Calculated properties

GGA-PBE gives NbMoPt4Si6 (space group Pm) (-1% uniaxial strain along [010]) a density of states within about 0.4 eV of the Fermi level of 0.234 states/eV per atom, an energy relative to the unstrained cell of 0.912 meV/atom and a uniaxial stress, positive in tension of -1.931 GPa.

r²SCAN predicts that Ti7C3N4 (space group R3m) (+0.75% biaxial strain in the (11-20) plane) has a density of states within about 0.4 eV of the Fermi level of 0.314 states/eV per atom, an energy relative to the unstrained cell of 2.050 meV/atom and a mean in-plane stress, positive in tension of 4.477 GPa.

optB88-vdW predicts that Nb2WMoS8 (space group Pmm2) (remark: doubtful) has a density of states within about 0.4 eV of the Fermi level of 0.448 states/eV per atom.

PBEsol+D3 gives GaB2N3 (space group P-6m2) a density of states within about 0.4 eV of the Fermi level of 0.238 states/eV per atom.

r²SCAN gives WNb3Se2Te6 (space group P3m1) (remark: doubtful) a density of states within about 0.4 eV of the Fermi level of 0.604 states/eV per atom.

WC gives SbGa2N3 (space group P3m1) a density of states within about 0.4 eV of the Fermi level of 0.194 states/eV per atom.

PBE+D3(BJ) predicts that W3VS7Se (space group P3m1) (+1% biaxial strain in the (0001) plane) has a density of states within about 0.4 eV of the Fermi level of 0.175 states/eV per atom, a spin polarisation near the Fermi level of -24.49 %, a largest spin moment on one atom of 0.686 μB, an energy relative to the unstrained cell of 2.834 meV/atom and a mean in-plane stress, positive in tension of 2.688 GPa.

GGA-PBE gives GeSi2C2Sn (space group P3m1) (+1.6% uniaxial strain along [11-20], other dimensions held) a density of states within about 0.4 eV of the Fermi level of 0.117 states/eV per atom.

GGA-PBE gives Ir11Ni (space group P-6m2) (at 4 GPa) a density of states within about 0.4 eV of the Fermi level of 1.272 states/eV per atom.

r²SCAN predicts that RhCo (space group P6_3/mmc) has a density of states within about 0.4 eV of the Fermi level of 0.893 states/eV per atom, a spin polarisation near the Fermi level of -46.78 % and a largest spin moment on one atom of 2.114 μB.

GGA-PBEsol gives TaNbC2 (space group P-3m1) a density of states within about 0.4 eV of the Fermi level of 0.327 states/eV per atom.

GGA-PBEsol predicts that Ti8Si5Ge3 (space group P2/m) has a density of states within about 0.4 eV of the Fermi level of 0.577 states/eV per atom, a shear modulus (Hill average) of 60.41 GPa and a Young's modulus (Hill average) of 157.9 GPa.

PW91 gives Sn (space group Pm-3m) a density of states within about 0.4 eV of the Fermi level of 0.584 states/eV per atom and a highest zone-centre vibration of the computed cell of 108.2 cm⁻¹.

GGA-PBEsol gives Ta5NbRu6 (space group C2/m) (at 2 GPa) a density of states within about 0.4 eV of the Fermi level of 0.849 states/eV per atom.

r²SCAN gives LaMnO3 (space group Pnma) (-1.6% biaxial strain in the (001) plane) a density of states within about 0.4 eV of the Fermi level of 0.112 states/eV per atom, a spin polarisation near the Fermi level of 99.62 %, a largest spin moment on one atom of 3.749 μB, an energy relative to the unstrained cell of 5.135 meV/atom and a mean in-plane stress, positive in tension of -3.944 GPa. As measured, unstrained LaMnO3 (orthorhombic, Pnma) has an ordered moment of 3.7 μB (for Mn, 4.2 K).

GGA-PBEsol gives Cu6MnO8 (space group R-3m) a density of states within about 0.4 eV of the Fermi level of 0.518 states/eV per atom, a spin polarisation near the Fermi level of 4.37 % and a largest spin moment on one atom of 2.695 μB.

PW91 predicts that TaC (space group P6_3mc) has a density of states within about 0.4 eV of the Fermi level of 0.430 states/eV per atom.

PW91 gives LaRu3Si2 (space group P6/mmm) (started as P63/m) a density of states within about 0.4 eV of the Fermi level of 0.859 states/eV per atom.

GGA-PBE predicts that Co3Ni5Si8 (space group Pm) (-1% uniaxial strain along [001]) has a density of states within about 0.4 eV of the Fermi level of 0.327 states/eV per atom, an energy relative to the unstrained cell of 0.454 meV/atom and a uniaxial stress, positive in tension of -0.934 GPa.

GGA-PBEsol gives Mo6TlSe8 (space group R-3) a density of states within about 0.4 eV of the Fermi level of 0.518 states/eV per atom.

LAK gives Ta3Al3C5 (space group P63/mmc) (at 20 GPa) a density of states within about 0.4 eV of the Fermi level of 0.210 states/eV per atom.

GGA-PBE gives NiS (space group Fm-3m) (+4.5% uniaxial strain along [111], other dimensions held) (remark: doubtful) a density of states within about 0.4 eV of the Fermi level of 0.650 states/eV per atom, a largest spin moment on one atom of 0.540 μB and an energy relative to the unstrained cell of 11.54 meV/atom. Experimentally, unstrained NiS (P63/mmc) has an ordered moment of 1.66 μB (for Ni, 4.2 K, neutron powder diffraction).

r²SCAN gives ZrMo3Te8 (space group Pm) (+2.4% uniaxial strain along [001]) a density of states within about 0.4 eV of the Fermi level of 0.486 states/eV per atom.

vdW-DF-cx gives ScNb2VB4 (space group Pm) a density of states within about 0.4 eV of the Fermi level of 0.458 states/eV per atom.